Calculated properties

At the GGA-PBE level, a (110) film of GaAs (about 10 Å thick, with N for the outermost As) shows a mean nearest-neighbor separation of 2.212 Å, a geometric thickness (center to center of the outermost atoms) of 6.893 Å and a first-neighbor distance from a substitutional site to the film's host atoms of 1.925 Å. At the HSE06@PBE level, a (11-20)-oriented CuPt-ordered In$_{0.5}$Al$_{0.5}$P surface (space group R3m, rhombohedral) (6.0 Å thick) shows a calculated minimum direct band gap of 1.258 eV. In the lab, In0.5Al0.5P (alloy, F-43m) shows a smallest direct gap of 2.69 eV (film, 5 K). At the vdW-DF level, a neutral $\mathrm{O_{i}}$ center in Nb$_{3}$W$_{2}$C$_{2}$N$_{3}$ (space group P3m1, trigonal) (pure-element reservoirs, 40-atom supercell) (remark: doubtful: it includes the strain energy of another functional's geometry) shows a defect formation enthalpy ΔH$_{f}$ of 4.03 eV. According to GGA-PBEsol, a (100)-oriented trirutile-type magnesium tantalate surface (4.7 Å thick) has a VBM depth below vacuum of 8.07 eV. According to r²SCAN, a two-dimensional (2D) nanosheet of MgSnGe$_{4}$O$_{6}$ (remark: doubtful) has a VBM depth below vacuum of 5.65 eV. According to MACE-MPA-0 (machine-learned potential), Mg$_{2}$PtAg (space group P4/mmm, tetragonal) has a formation energy from the elements of -0.57 eV/atom. According to GGA-PBE, Ti$_{2}$V$_{2}$Mn$_{2}$FeCo (space group P4mm, tetragonal) has a net magnetization of 0.09 μB/atom. At the GGA-PBEsol level, a $\mathrm{Se_{As}}$ center in B$_{3}$BiAsSb (space group P3m1, trigonal) (1 of 4 replaced) shows a substitution energy of 1.22 eV. According to GGA-PBE, a (010)-oriented TiNbB$_{2}$ surface (space group Amm2, orthorhombic) (4.9 Å thick) has an E$_{surf}$ of 3.54 J m-2. According to GGA-PBEsol, a (110)-oriented ordered Sn$_{0.5}$Ge$_{0.5}$Te surface (space group P4/mmm, tetragonal) (9.1 Å thick) has an E$_{surf}$ of 0.28 J m-2. According to PBE+D3(BJ), Br substituting for S (site 1 of 2) in WSeS (space group C2/m) (1 in 8) has a cell length a of 25.82 Å, a unit cell dimension b of 3.216 Å, a c of 5.565 Å, a doped-site bond distance d$_{avg}$, averaged over the 3 nearest neighbours of 2.621 Å and a volume change per atom of 0.696 %. At the r²SCAN level, a two-dimensional (2D) nanosheet of PtP$_{2}$SnSe$_{6}$ (space group C2, monoclinic) (2L) shows an electron affinity (EA) of 4.61 eV. At the GGA-PBEsol level, the (0001) surface of alpha-quartz SiO2 (space group P3121) (5.5 Å film) shows an electron affinity (EA) of 4.83 eV. Experiment gives SiO2 (amorphous) an electron affinity of 0.9 eV (300 K, approximate). According to revPBE, a neutral S vacancy (site 1 of 2) in Cd2SSe (space group P3m1) (32-atom cell, from the pure elements) (remark: doubtful: it includes the strain energy of another functional's geometry) has a defect formation enthalpy ΔH$_{f}$ of 2.66 eV. At the r²SCAN level, a $\mathrm{Mo_{Co}}$ center in Cr$_{3}$Co$_{3}$Ir$_{2}$ (space group P-6m2, hexagonal) (1 of 9 replaced) (remark: doubtful: the average over energy may be far from the value at the Fermi level itself, and can even change the other way) shows a N(E) within ~0.4 eV of E$_{F}$ of 1.065 states/eV per atom. According to revPBE, the (11-20) surface of In2GaAlSb4 (space group R3m) (4.6 Å film) has an electron affinity (EA) of 3.44 eV.